Calculated properties

Q: What does our DFT code (PBEsol) give for ZrO2: monoclinic ZrO2 with 3 C and 1 H added, and 2 O removed, in charge state +1, structure 484a7a?
A: The total energy change from the initial state is -0.35 eV.

Task: estimate the RPBE result for Rh/Ir(111) at −2% strain.
Answer: lowest exchange energy E$_{ex}$ with the second layer 0.03 eV and ΔE(OH) − ΔE$_{scaling}$(OH) 0.03 eV

Task: estimate the DFT-r2SCAN result for O$_{2}$RbTm (R$\bar{3}$m) (remark: 4f moments left out).
Answer: total magnetic moment per atom 0.00 μ_B/atom

Q: What does DFT-r2SCAN give for AsSTb (Cmce) (remark: 4f levels left out)?
A: The calculated band gap is 0.00 eV.

Q: What does DFT-r2SCAN give for ReB2-type WB2 (P63/mmc)?
A: The cell volume per atom is 9.6 Å3/atom.
When WB2 (P6/mmm) is measured, the volume is 8.03 Å³/atom (diffraction).

Q: What does VASP (PBEsol with hybrid band edges) give for CuI, doped with 10^15.1 cm⁻³ Li and 10^15 cm⁻³ Cd, grown at 100 °C with anion share 0.85?
A: The log10 p (cm^-3) is 18.34, the acceptor ionization energy is 0.150 eV, the log10 of the solubility limit in cm⁻³ is 20.87 and the supersaturation in energy terms is -0.239 eV.

Task: estimate the DFT-HSE06 result for rock-salt silver(I) chloride (Fm$\bar{3}$m).
Answer: calculated band gap 2.41 eV
In experiments on it, the band gap is 3.2 eV (298 K).

Task: estimate the DFT-HSE06 result for AlNaTe$_{2}$ (I$\bar{4}$2d).
Answer: calculated band gap 3.08 eV

Q: What does DFT-r2SCAN give for the (001) surface of Ga$_{4}$Ir$_{5}$Sn (P4/mmm)?
A: The E$_{vac}$ − E$_{F}$ is 4.27 eV.

Task: estimate the VASP (PBEsol with hybrid band edges) result for Si, doped with 10^20.34 cm⁻³ B, grown at 750 °C with 10^0 bar of hydrogen, annealed at 500 °C.
Answer: log10 p (cm^-3) 20.34, compensating charge density (log10 of the value in cm⁻³) 13.61 and supersaturation in energy terms 0.601 eV

Task: estimate the r2SCAN+rVV10 result for SSeZr (P2/m).
Answer: enthalpy of formation -1.64 eV atom⁻¹

Q: What does r2SCAN+rVV10 give for Cs2Zn8O9 (R-3m)?
A: The cell volume per atom is 15.3 Å3/atom.